[r²SCAN] neodymium bismuth oxide (Nd2BiO) in #129: formation energy = -2.1 eV per atom
[r2SCAN+rVV10] scandium bismuth telluride (Sc4Bi3Te) in #65, Co interstitial (Co_i) (remark: sensitive to the k-mesh): binding energy of one added Co atom = -0.61 eV
[r2SCAN, Reuss's bound at 300 K] Hf4CO in #14: Reuss bulk modulus at 300 K by r2SCAN = 175.2 GPa
[r2SCAN+rVV10] strontium lanthanum oxide (Sr2La2O5) in #63: magnetic moment = 0.0 μB per atom
[HSE06+D3] ThHOCl in #164: calculated band gap = 4.3 eV
[the study of doping limits (r2SCAN, against HSE06's band edges)] SrCaSi in Pnma: n-type doping limit below the conduction-band bottom = -0.74 eV, p-type doping limit above the valence-band top = -0.23 eV
[HSEsol] MgV2O6 in C2/m: volume = 13 Å³ per atom; vs measured: volume 11.28 Å³/atom (diffraction)
[r²SCAN] ZrSnF6 in R-3: volume = 21 Å³ per atom; vs measured: ZrSnF6 (P2/c): volume 13.83 Å³/atom (295 K, diffraction)
[vdW-DF-cx] alpha-germanium selenide: formation energy = -0.2 eV per atom; vs measured: formation enthalpy -50.3 kJ/mol (298.15 K, fluorine combustion calorimetry)
[r²SCAN] zirconium ruthenium oxide (Zr3RuO) in #63, (001) surface plane: work function = 3.3 eV
[a search for surface states (r2SCAN)] Be2GeSiN4 in #31, face: (0 1 0), atoms: as cut: calculated part of the gap that surface states fill = 1.16 eV, calculated reach of filled surface states into the gap = 0.22 eV, calculated reach of empty surface states into the gap = 0.94 eV
[r²SCAN] Sr6SnO8 in Fm-3m, (210) surface: surface energy = 1.0 J/m²
[r²SCAN] 1T-lithium titanium disulfide in #164, (10-12) surface plane: adsorption energy of H by r2SCAN = 0.81 eV
[r2SCAN+rVV10] IrAsTe in #198: energy of the cheapest swap of two unlike atoms = 0.25 eV
[r²SCAN] thallium calcium hafnium fluoride (TlCaHfF7) in #63: magnetic moment = 0.0 μB per atom
[HSE] Ag2ZnSiS4 in Pc: formation energy = -0.6 eV per atom
[r²SCAN] ZrTa2B4 in Immm, (114) surface: surface energy = 3.3 J/m²
[r²SCAN] strontium monosilicide in #62: magnetic moment = 0.0 μB per atom
[HSE] Ag2Ga2TeSe3 in #5: calculated least direct gap = 1.37 eV, calculated band gap with spin-orbit coupling = 1.27 eV
[r²SCAN] Li4GaTiSi2O8(PO4) in #9: magnetic moment = 0.0 μB per atom
[r2SCAN+rVV10] Sc3CuGa2 in P-3m1 (remark: 51% if the elements aren't told apart): share of the equilibrium shape on its main form of face = 30 %
[r2SCAN+rVV10] gallium sulfide (GaS2) in #12: calculated band gap = 1.0 eV
[r2SCAN+rVV10] CdTi6N4 in Cmcm: magnetic moment = 0.0 μB per atom
[r2SCAN+U] lutetium manganese titanium oxide (Lu2MnTiO6) in #14, neutral vacant O site (Va_O), oxygen-rich environment: formation energy = 6.4 eV
[GGA-PBEsol] WC-type ZrSe, (10-11) surface plane: surface energy = 1.5 J/m²
[r²SCAN] zinc aluminum tin nitride (ZnAl2SnN4) in #121: formation energy = -0.8 eV per atom
[r²SCAN] Li4FeNbW2O12 in P1: density = 5.97 g/cm³, energy above competing phases = 32 meV/atom, cohesive energy = 5.76 eV/atom
[r2SCAN+U] CoGa2O4 in Fd-3m: formation energy = -2.0 eV per atom
[r2SCANh] strontium cadmium beryllium oxide (SrCd15Be8O24) in #1: magnetic moment = 0.0 μB per atom
[r²SCAN] chromium germanide (CrGe53) in #216: bulk modulus = 70 GPa
[r2SCAN+rVV10] YPt2Ge in Pnma, (211) surface: surface energy = 1.6 J/m²
[r²SCAN] tantalum niobium carbide (Ta2Nb3C4) in #12, (201) surface plane: work function = 3.6 eV